First-principles data

We ran r2SCAN on TlKIn2O2 (Cm, monoclinic) (at 2 GPa) and found that its unit cell dimension a is 12.02 Å, its cell length b is 3.389 Å, its unit cell dimension c is 6.377 Å, its crystallographic density D_x is 6.615 g/cm3, its avg. NN distance r_NN is 2.377 Å and its shortest Tl–neighbor distance in the first coordination shell is 2.833 Å. As measured, CrSi2 (P6222) has a density of 4.98 g/cm³ (300 K). We ran HSE06 on CrSi2 (Fddd, orthorhombic) and found that its unit cell dimension a is 4.319 Å, its cell length b is 7.529 Å, its unit cell dimension c is 8.400 Å, its crystallographic density D_x is 5.261 g/cm3, its avg. NN distance r_NN is 2.441 Å and its shortest Cr–neighbor distance in the first coordination shell is 2.441 Å. When CsMnC3N3 (Fm-3m, cubic) is calculated with PBEsol, the unit cell dimension a is 9.963 Å, the crystallographic density D_x is 3.572 g/cm3 and the avg. NN distance r_NN is 1.573 Å. When SrYAuS3 (P2_1/m, monoclinic) is calculated with PBEsol, the unit cell dimension a is 8.044 Å, the cell length b is 3.951 Å, the unit cell dimension c is 8.830 Å, the crystallographic density D_x is 5.737 g/cm3, the avg. NN distance r_NN is 2.657 Å and the conventional unit cell angle β is 104.3 degrees. When B5PAs3Sb (R3m, rhombohedral) (+0.5% biaxial strain in the (0001) plane) is calculated with r2SCAN, the unit cell dimension a is 3.438 Å, the unit cell dimension c is 41.90 Å, the crystallographic density D_x is 5.013 g/cm3, the avg. NN distance r_NN is 2.057 Å, the shortest P–neighbor distance in the first coordination shell is 1.953 Å and the maximum distance from P to its first-shell neighbors is 2.078 Å. When Cs2SnPbSe6 (P1) (+2% biaxial strain in the (001) plane) is calculated with r2SCAN, the unit cell dimension a is 7.427 Å, the cell length b is 7.704 Å, the unit cell dimension c is 8.093 Å, the crystallographic density D_x is 4.726 g/cm3, the avg. NN distance r_NN is 2.778 Å and the shortest Se–neighbor distance in the first coordination shell is 2.389 Å. When MnFe2Sn3 (Cmmm, orthorhombic) is calculated with r2SCAN, the unit cell dimension a is 5.341 Å, the cell length b is 9.332 Å, the unit cell dimension c is 4.528 Å, the crystallographic density D_x is 7.693 g/cm3 and the avg. NN distance r_NN is 2.692 Å. When Nb3W4Mo (P4/mmm, tetragonal) (-3% uniaxial strain along [110]) is calculated with r2SCAN, the unit cell dimension a is 3.188 Å, the unit cell dimension c is 12.96 Å, the crystallographic density D_x is 14.01 g/cm3, the avg. NN distance r_NN is 2.723 Å, the shortest Mo–neighbor distance in the first coordination shell is 2.700 Å and the maximum distance from Mo to its first-shell neighbors is 2.785 Å. Experimentally, unstrained Zr5Te4 (I4/m) has a = 10.766, c = 3.842 Å (293 K, diffraction). When Zr5Te4 (I4/m, tetragonal) (-1.5% biaxial strain in the (001) plane) is calculated with r2SCAN, the unit cell dimension a is 10.70 Å, the unit cell dimension c is 3.926 Å, the crystallographic density D_x is 7.146 g/cm3, the avg. NN distance r_NN is 2.937 Å, the shortest Zr–neighbor distance in the first coordination shell is 2.921 Å and the maximum distance from Zr to its first-shell neighbors is 3.158 Å. When LaFeSi3 (I4mm) (-3% uniaxial strain along [110]) is calculated with r2SCAN, the unit cell dimension a is 4.114 Å, the unit cell dimension c is 9.842 Å, the crystallographic density D_x is 5.566 g/cm3, the avg. NN distance r_NN is 2.403 Å, the shortest Fe–neighbor distance in the first coordination shell is 2.263 Å and the maximum distance from Fe to its first-shell neighbors is 2.273 Å. We ran HSE06 on Cs2Tl3I2Br3 (C2/m, monoclinic) and found that its unit cell dimension a is 18.08 Å, its cell length b is 4.958 Å, its unit cell dimension c is 12.82 Å, its crystallographic density D_x is 4.898 g/cm3, its avg. NN distance r_NN is 3.415 Å and its conventional unit cell angle β is 125.9 degrees. We ran r2SCAN on Sn5C4O (Immm, orthorhombic) (+1.5% biaxial strain in the (001) plane) and found that its unit cell dimension a is 3.473 Å, its cell length b is 4.777 Å, its unit cell dimension c is 17.08 Å, its crystallographic density D_x is 7.706 g/cm3, its avg. NN distance r_NN is 2.360 Å and its shortest C–neighbor distance in the first coordination shell is 2.339 Å. When Ca2Au4Zn3Ga (P-4m2, tetragonal) is calculated with r2SCAN, the unit cell dimension a is 4.239 Å, the unit cell dimension c is 11.15 Å, the crystallographic density D_x is 9.398 g/cm3 and the avg. NN distance r_NN is 2.700 Å. When Ti5Pt4NiGe5 (R3m, rhombohedral) is calculated with r2SCAN, the unit cell dimension a is 4.165 Å, the unit cell dimension c is 51.05 Å, the crystallographic density D_x is 9.366 g/cm3, the avg. NN distance r_NN is 2.524 Å, the shortest Ni–neighbor distance in the first coordination shell is 2.407 Å and the maximum distance from Ni to its first-shell neighbors is 2.520 Å. Experiment gives ZrRhGa (P-62m) a = 7.214, c = 3.367 Å (X-ray diffraction). When ZrRhGa (P-62m, hexagonal) is calculated with r2SCAN (remark: doubtful: the k-mesh, or the interpolation on it, may be too coarse), the unit cell dimension a is 7.255 Å and the unit cell dimension c is 3.330 Å. When V4Ni (Fmmm, orthorhombic) (at 12 GPa) is calculated with r2SCAN, the unit cell dimension a is 3.039 Å, the cell length b is 3.878 Å, the unit cell dimension c is 20.27 Å, the crystallographic density D_x is 7.299 g/cm3, the avg. NN distance r_NN is 2.443 Å and the mean bond length between the Ni site and its 8 nearest neighbours is 2.447 Å. When Ir8Ni3 (C2/m) (+1.5% uniaxial strain along [001]) is calculated with r2SCAN, the unit cell dimension a is 8.430 Å, the cell length b is 3.717 Å, the unit cell dimension c is 9.766 Å, the crystallographic density D_x is 19.26 g/cm3, the avg. NN distance r_NN is 2.644 Å and the shortest Ni–neighbor distance in the first coordination shell is 2.641 Å. When Fe3Al4 (I4/mmm, tetragonal) is calculated with r2SCAN, the unit cell dimension a is 3.035 Å, the unit cell dimension c is 19.79 Å, the crystallographic density D_x is 5.018 g/cm3 and the avg. NN distance r_NN is 2.512 Å. When Ca2TiSnPN3 (Pm, monoclinic) (+2.4% biaxial strain in the (001) plane) is calculated with HSE06, the unit cell dimension a is 6.309 Å, the cell length b is 3.368 Å, the unit cell dimension c is 6.150 Å, the crystallographic density D_x is 4.263 g/cm3, the avg. NN distance r_NN is 2.156 Å and the shortest Ca–neighbor distance in the first coordination shell is 2.396 Å. When Ti2SiAsTe2 (P-4m2, tetragonal) is calculated with r²SCAN+D3(BJ), the unit cell dimension a is 3.585 Å, the unit cell dimension c is 9.655 Å, the crystallographic density D_x is 6.074 g/cm3 and the avg. NN distance r_NN is 2.680 Å. When S (P3_121, trigonal) is calculated with PBEsol (remark: doubtful), the unit cell dimension a is 4.436 Å. We ran r2SCAN on La2Ni2Au (Cmmm, orthorhombic) (-1.6% biaxial strain in the (001) plane) and found that its unit cell dimension a is 3.905 Å, its cell length b is 13.72 Å, its unit cell dimension c is 3.933 Å, its crystallographic density D_x is 9.328 g/cm3, its avg. NN distance r_NN is 2.681 Å and its shortest Au–neighbor distance in the first coordination shell is 2.716 Å. When WTi2Al3 (Amm2, orthorhombic) (+2.4% uniaxial strain along [001]) is calculated with r2SCAN, the unit cell dimension a is 4.056 Å, the cell length b is 3.664 Å, the unit cell dimension c is 12.71 Å, the crystallographic density D_x is 6.338 g/cm3, the avg. NN distance r_NN is 2.733 Å and the shortest W–neighbor distance in the first coordination shell is 2.733 Å. When Ge5SnS5Se (P3m1, trigonal) (at 6 GPa) is calculated with PBEsol, the unit cell dimension a is 3.732 Å, the unit cell dimension c is 18.51 Å, the crystallographic density D_x is 5.363 g/cm3, the avg. NN distance r_NN is 2.622 Å, the shortest S–neighbor distance in the first coordination shell is 2.589 Å and the volume change is -8.269 %.